Formula & Space group & Case & measured & Method & Remark & Result \\
\hline
ScAlO$_{3}$(11$\bar{2}$0) surface & R$\bar{3}$ & slab thickness = 5.1 Å & - & DFT (PBE) & - & surface energy 1.38 J/m² \\
monoclinic Ga$_{2}$O$_{3}$ & - & F on the O site (site 1 of 3), site fraction 1/18 & - & r2SCAN+D3(BJ) & doubtful: it includes the strain energy of another functional's geometry & substitution energy 1.61 eV \\
1T-PtSe2 & P-3m1 & sheet, 1 layer & - & DFT (PBEsol) & - & ionization potential 5.61 eV \\
ZrSi2-type HfGe$_{2}$ & - & - & a = 3.793 Å (polycrystal, powder X-ray diffraction, on the paper's own axes) & DFT (PBEsol) & - & lattice constant a 3.789 Å; lattice constant b 14.74 Å; lattice constant c 3.754 Å \\
IrCo$_{2}$Al(010) surface & Immm & slab thickness = 6.1 Å & - & DFT (PBEsol) & - & density of states within about 0.2 eV of the Fermi level 1.042 states/eV per atom; spin polarisation near the Fermi level -49.98 %; largest spin moment on one atom 1.801 μB \\
YAlSi(100) surface & Cmcm & slab thickness = 6.0 Å & - & AM05 & - & work function 3.11 eV \\
NaMnP & P4/nmm & (100) surface, 5.6 Å film & - & DFT (PBEsol) & - & mean distance to the nearest neighbour 2.485 Å; distance between the film's outermost nuclei 4.122 Å; shortest distance between two atoms 2.227 Å \\
Al$_{5}$P$_{2}$As$_{3}$(010) surface & Cm & slab thickness = 5.9 Å & - & DFT (PBEsol) & - & ionization potential 5.46 eV \\